First-principles data

Task: estimate the r2SCAN meta-GGA result for Sc12Co6Sn (space group Im-3).
Answer: mean atomic volume 19.1 Å³/atom

Q: What does DD-RSH-CAM with spin-orbit coupling give for ZnBeO₂ (space group Pna2₁)?
A: The calculated band gap is 6.51 eV.

Task: estimate the HISS result for tetragonal mercury monoxide.
Answer: calculated HISS band gap 0.00 eV
In experiments on HgO (Pnma), the band gap is 2.2 eV (at an unstated temperature).

Q: What does isotropic Eliashberg theory in r²SCAN give for Li₂Pd₃Au₇ (space group Fmmm)?
A: The superconducting transition temperature from isotropic Eliashberg theory is 0.0 K.

Task: estimate the perturbation theory (r²SCAN) result for ordered Mg₀.₇₅Zn₀.₂₅Te (space group I4̄2m) (temperature: 900, bands: hse06, carriers: holes, doping: 19).
Answer: clamped-ion permittivity ε_∞ used for AMSET transport calculations 5.5

Q: What does HSE06 hybrid DFT give for Zr₇O₁₁N₂ (space group P1)?
A: The calculated smallest valence-to-conduction band separation at the same k-point is 4.64 eV, the ρ_calc is 6.02 g cm⁻³ and the energy relative to competing phases is 45 meV per atom.

Q: What does r²SCAN+DMFT at 600 K with a fixed double counting, paramagnetic, with an assumed rate for phonons give for Fe₂CoB₂ (space group P4/mbm)?
A: The ρ (paramagnetic, DMFT, T = 600 K) is 87 micro-ohm cm.

Q: What does r²SCAN+U give for In2V2O7 (space group C2/m) (remark: without scattering by spins)?
A: The κ_L along a at 300 K (BTE, r2SCAN+U) is 4.54 W/(m·K), the b-axis lattice thermal conductivity κ_l at T = 300 K from Boltzmann transport theory at the r²SCAN+U level is 4.35 W/(m·K), the κ_L along c at 300 K (r2SCAN+U, phonon BTE) is 4.63 W/(m·K), the lattice thermal conductivity along the most conductive direction at 300 K (BTE, r2SCAN+U) is 4.71 W/(m·K) and the r2SCAN+U BTE mean phonon thermal conductivity at 300 K neglecting phonon-isotope scattering is 4.49 W/(m·K).

Task: estimate the PBEsol with the coupling to phonons result for CrB-type strontium monosilicide (space group Cmcm).
Answer: electronic heat capacity coefficient γ_el 2.08 mJ/(mol K²)

Q: What does r2SCAN meta-GGA give for a tetragonal thallium monoselenide(110) slab (remark: may be polar)?
A: The specific surface energy is 0.46 J/m^2.

Q: What does r2SCAN meta-GGA give for BaZnO2 (space group P3121)?
A: The maximum directional lattice thermal conductivity at 300 K from the Boltzmann transport equation with r2SCAN is 3.13 W/(m·K).

Q: What does r2SCAN meta-GGA give for Zr₃Rh₃In (space group Cmcm)?
A: The mean atomic volume is 18.8 Å³/atom.

Q: What does r²SCAN, intrinsic part, bands filled at 300 K give for BaNb7O9 (space group P4/mmm)?
A: The σ_SH (r2SCAN, spin ∥ spin current) is 17 ħ/e S/cm and the intrinsic spin Hall conductivity calculated with r²SCAN is -44 ħ/e S/cm.

Q: What does r2SCAN meta-GGA give for Cu₂ZnSiSeS₃ (space group P1)?
A: The ρ_calc is 4.40 g cm⁻³, the energy relative to competing phases is 5 meV per atom and the cohesive energy E_c is 3.79 eV atom⁻¹.

Q: What does r2SCAN meta-GGA give for a Zr₂Zn(100) slab (space group I4/mmm)?
A: The E_vac − E_F is 3.58 eV.

Task: estimate the HSE06 hybrid DFT result for V₂OF₅ (space group P1).
Answer: calculated smallest valence-to-conduction band separation at the same k-point 2.72 eV

Task: estimate the HSE06 hybrid DFT result for Mg₂NiNb₂O₈ (space group C2/c).
Answer: calculated smallest valence-to-conduction band separation at the same k-point 4.74 eV

Q: What does r²SCAN with the gap of HSE06, with independent particles give for PbSnO₄ (space group P3₁21)?
A: The largest principal refractive index in the long-wavelength limit is 2.09 and the single-oscillator energy E_0 is 5.3 eV.

Task: estimate the rev-vdW-DF2 result for Sr₄Te₃ (space group R3̄m).
Answer: ρ_calc 4.32 g cm⁻³, energy relative to competing phases 59 meV per atom and Fermi-level density of states 0.23 per eV per atom

Task: estimate the r2SCAN meta-GGA result for Y2V2O7 (space group Fd-3m).
Answer: elastic shear modulus 95 GPa and E 247 GPa

Task: estimate the r2SCAN meta-GGA result for HfTaN₂ (space group Pbcm).
Answer: mean atomic volume 11.1 Å³/atom

Task: estimate the r²SCAN+rVV10 result for Y₃As₂S (space group Immm).
Answer: bulk elastic modulus 89 GPa

Q: What does r²SCAN+rVV10 give for ordered MgSe₀.₅S₀.₅ (space group P4̄m2)?
A: The a-axis lattice thermal conductivity at 300 K (r2SCAN, phonon BTE) is 21.15 W/(m·K), the lattice thermal cond. κ_latt ∥ b (T = 300 K, r2SCAN, Boltzmann eq.) is 21.15 W/(m·K), the c-axis phonon thermal conductivity κ_ph at T = 300 K (Boltzmann transport equation, r²SCAN meta-GGA) is 16.52 W/(m·K), the Λ_50 at 300 K (phonon BTE, r2SCAN) is 95.6 nm, the isotropic average of the lattice thermal conductivity tensor at 300 K without isotopic disorder (phonon Boltzmann equation, r2SCAN meta-GGA) is 20.99 W/(m·K) and the Γ_4ph/Γ_total of heat-carrying phonons at 300 K (r2SCAN, BTE) is 11.0 %.

Task: estimate the Boltzmann equation in r²SCAN, with W's mass set to 96 result for double perovskite tricalcium tungstate (temperature: 300, mass of: W, mass: 96.0).
Answer: average lattice thermal conductivity at 300 K (BTE, r2SCAN) with the atomic mass of one element changed 2.47 W/(m·K), phonon thermal conductivity κ_ph in the highest-κ direction at 300 K, from the Boltzmann equation with r2SCAN and a modified mass for one element 2.60 W/(m·K), κ_lat along the lowest-conductivity axis (T = 300 K, BTE, r²SCAN, mass of one atomic species changed) 2.24 W/(m·K), lattice thermal conductivity anisotropy κ_max/κ_min at 300 K with one element's mass changed (BTE, r2SCAN) 1.16, isotopically pure average lattice thermal conductivity at 300 K (r2SCAN, BTE, one element's mass changed) 2.47 W/(m·K) and r²SCAN BTE mode-averaged phonon linewidth normalized by frequency at 300 K with mass substitution on one element 4.20 %

Task: estimate the r2SCAN meta-GGA result for a FeCo₂B(201) slab (space group Pnma).
Answer: E_vac − E_F 4.69 eV

Q: What does r²SCAN+rVV10 give for ZnInAsSe (space group R3m)?
A: The bulk elastic modulus is 61 GPa.

Task: estimate the r2SCAN meta-GGA result for Zr₂Ge (space group P6̄2m).
Answer: bulk elastic modulus 127 GPa

Task: estimate the r²SCAN+rVV10 result for a monoclinic LuAM(111̄) slab.
Answer: specific surface energy 1.62 J/m^2

Q: What does r2SCAN meta-GGA give for Ni₂BiS (space group Pmma)?
A: The mean atomic volume is 18.3 Å³/atom.

Task: estimate the r2SCAN meta-GGA result for V3Al2B2 (space group Cmmm).
Answer: magnetization M 0.00 μ_B/atom

Q: What does r2SCAN meta-GGA give for L12 LaPd₃ (space group Pm3̄m) (spin-orbit: if heavy)?
A: The r2SCAN electron-phonon resistivity at 300 K in the lowest-resistivity direction, including any SOC correction is 7.87 micro-ohm cm, the ρ_max/ρ_min over directions (r2SCAN, SOC-corrected where applicable) is 1.00, the r2SCAN Ziman electron-phonon resistivity at 77 K, SOC-corrected where applicable is 1.56 micro-ohm cm, the (1/ρ)(dρ/dT) of the phonon-limited resistivity at 300 K in r2SCAN with any SOC correction is 0.346 % per K, the electron Drude lifetime τ_D at T = 300 K from r2SCAN, with spin–orbit correction if any is 29.2 fs and the r²SCAN intraband plasma frequency with spin-orbit coupling correction, if any is 4.61 eV.

Q: What does r2SCAN meta-GGA give for Sc₂InS (space group R3̄m)?
A: The r2SCAN square-wire resistivity ρ (w = 8 nm, T = 300 K, any SOC correction included) is 40.7 micro-ohm cm, the electron Drude lifetime τ_D at T = 300 K from r2SCAN, with spin–orbit correction if any is 12.2 fs, the r2SCAN Ziman electron-phonon resistivity at 77 K, SOC-corrected where applicable is 4.70 micro-ohm cm, the r²SCAN intraband plasma frequency with spin-orbit coupling correction, if any is 3.77 eV, the (1/ρ)(dρ/dT) of the phonon-limited resistivity at 300 K in r2SCAN with any SOC correction is 0.366 % per K and the ρ_max/ρ_min over directions (r2SCAN, SOC-corrected where applicable) is 1.52.